First-principles data

Q: What does r²SCAN give for Pd (Fm-3m)?
A: The average volume per atom is 15.0 Å^3/atom.
In experiments on it, the volume is 14.75 Å³/atom (diffraction).

Q: What does PBEsol give for Pt1 Rh1 (R-3m)?
A: The C13 is 196.9 GPa, the C33 is 494.8 GPa, the C44 is 126.0 GPa, the Poisson's ratio (Hill) is 0.314, the longitudinal wave speed c_L in a polycrystal is 5.147 km/s and the polycrystalline transverse sound velocity is 2.680 km/s.